DFT results

Crystal  Space group  Theory  Result  measured
Ba6Sn2OS  P21/c  HSE06  theoretical minimum vertical gap between the valence and conduction bands 0.80 eV  -
C1 F8 S1  Cmc2$_1$  HSE06+D3  theoretical minimum vertical gap between the valence and conduction bands 7.08 eV; theoretical density 1.98 g/cm3; energy relative to the most stable decomposition products 38 meV/atom  -
SrMgZnN2  P3  HSE06  theoretical minimum vertical gap between the valence and conduction bands 2.15 eV  -
ordered GaGe$_{0.75}$Si$_{0.25}$Se  R-3m  HSE06  theoretical minimum vertical gap between the valence and conduction bands 1.20 eV; theoretical electronic band gap E$_g$ with SOC included 1.17 eV  -
Li3 Mg1 N1 O4 U1  Cm  HSE06  theoretical minimum vertical gap between the valence and conduction bands 3.28 eV  -
BeP2  P21/c  r2SCAN  theoretical minimum vertical gap between the valence and conduction bands 1.43 eV  -
As1 B1 F4 Zn2  I-42d  HSE06  theoretical minimum vertical gap between the valence and conduction bands 3.97 eV; theoretical electronic band gap E$_g$ with SOC included 3.77 eV  -
Mn1 O4 Pb2  P-42$_1$c  r2SCAN+U  theoretical minimum vertical gap between the valence and conduction bands 1.83 eV  -
BaTiO3  Amm2  r2SCANh  theoretical minimum vertical gap between the valence and conduction bands 4.00 eV; theoretical electronic band gap E$_g$ with SOC included 3.54 eV; theoretical density 5.99 g/cm3; energy relative to the most stable decomposition products -40 meV/atom  BaTiO3 (perovskite, P4mm): band gap 3.3 eV (approximate), density 6.02 g/cm³; BaTiO3 (tetragonal, P4mm): smallest direct gap 3.13 eV (single crystal, 298 K, from k^2 extrapolation, optical absorption edge)
Ge1 Pb1 Sn2 Te4  Cm  HSE06  theoretical minimum vertical gap between the valence and conduction bands 0.64 eV  -
Ag3 Cd3 Cu3 S12 Sb4  R3  HSE06  theoretical minimum vertical gap between the valence and conduction bands 1.58 eV; theoretical electronic band gap E$_g$ with SOC included 1.56 eV  -
Ga2 In1 S6 Sc1  P3$_1$  r2SCAN  theoretical minimum vertical gap between the valence and conduction bands 2.45 eV  -
Al3 Fe1 N4  P-43m  HSE06  theoretical minimum vertical gap between the valence and conduction bands 3.00 eV  -
Cs1 In1 Si7 Te12  P1  HSE06  theoretical minimum vertical gap between the valence and conduction bands 2.52 eV; theoretical electronic band gap E$_g$ with SOC included 2.31 eV; theoretical density 3.32 g/cm3; energy relative to the most stable decomposition products 31 meV/atom  -
Gd3Mg2AlSi2O12  I41/acd  HSE06  theoretical minimum vertical gap between the valence and conduction bands 5.31 eV; theoretical electronic band gap E$_g$ with SOC included 5.25 eV  -
MgGaON  Pca21  r2SCANh  theoretical minimum vertical gap between the valence and conduction bands 3.39 eV; theoretical electronic band gap E$_g$ with SOC included 3.38 eV; theoretical density 4.43 g/cm3; energy relative to the most stable decomposition products 134 meV/atom  -
Au3 In1 O6  R-3  HSE06  theoretical minimum vertical gap between the valence and conduction bands 0.82 eV  -
OsAsSe  P21/c  HSE06  theoretical minimum vertical gap between the valence and conduction bands 2.17 eV  -
CuPt-ordered In$_{0.5}$Ga$_{0.5}$Sb  -  HSEsol  theoretical minimum vertical gap between the valence and conduction bands 0.19 eV; theoretical density 5.74 g/cm3; energy relative to the most stable decomposition products 24 meV/atom  In0.5Ga0.5Sb (alloy, F-43m): band gap 0.34 eV
perovskite KTO  -  HSE06  theoretical minimum vertical gap between the valence and conduction bands 4.24 eV; theoretical density 7.03 g/cm3; energy relative to the most stable decomposition products -65 meV/atom  smallest direct gap 4.15 eV (295 K, spectroscopic ellipsometry), density 7.012 g/cm³ (cubic perovskite)
baddeleyite-type TiO2  P21/c  HSE06+D3  theoretical minimum vertical gap between the valence and conduction bands 3.93 eV; theoretical density 4.74 g/cm3; energy relative to the most stable decomposition products 24 meV/atom  density 4.72 g/cm³ (akaogiite); TiO2 (anatase, I41/amd): smallest direct gap 3.98 eV (experiment quoted from earlier work)
RbGeH3  R3m  r2SCAN+rVV10  theoretical minimum vertical gap between the valence and conduction bands 2.20 eV  -
silver bismuth disulfide  R-3m  HSE06  theoretical minimum vertical gap between the valence and conduction bands 1.85 eV  -
S1 Te4  C2  HSE06  theoretical minimum vertical gap between the valence and conduction bands 0.98 eV  -
O8 Sn1 Ti3  P2/m  B3LYP  theoretical minimum vertical gap between the valence and conduction bands 4.21 eV; theoretical electronic band gap E$_g$ with SOC included 4.01 eV; theoretical density 4.45 g/cm3; energy relative to the most stable decomposition products 102 meV/atom  -
Be1 Ge1 N4 Si1 Zn1  I-4  r2SCAN  theoretical minimum vertical gap between the valence and conduction bands 3.86 eV  -
ordered BSe$_{0.5}$S$_{0.5}$  P-3m1  HSE06  theoretical minimum vertical gap between the valence and conduction bands 3.68 eV  -
Sb1 Se1  P2$_1$/m  HSE06  theoretical minimum vertical gap between the valence and conduction bands 0.64 eV  -
ordered Ge$_{0.5}$Si$_{0.5}$O$_2$  Cmmm  HSE06  theoretical minimum vertical gap between the valence and conduction bands 5.39 eV; theoretical electronic band gap E$_g$ with SOC included 5.39 eV; theoretical density 5.37 g/cm3; energy relative to the most stable decomposition products 113 meV/atom  -
Cs1 Hf2 Ni3 Sc1 Te6  P31m  HSE06  theoretical minimum vertical gap between the valence and conduction bands 1.57 eV; theoretical electronic band gap E$_g$ with SOC included 0.88 eV  -
Ag1 Li1 Lu2 Mg8 S12  C2  HSE06  theoretical minimum vertical gap between the valence and conduction bands 3.62 eV  -
Cu4 Se4 Ti1  P-43m  HSE06  theoretical minimum vertical gap between the valence and conduction bands 2.27 eV; theoretical density 5.64 g/cm3; energy relative to the most stable decomposition products 6 meV/atom  smallest direct gap 1.35 eV (cubic, Cu-disordered, powder, UV-Vis spectrophotometry)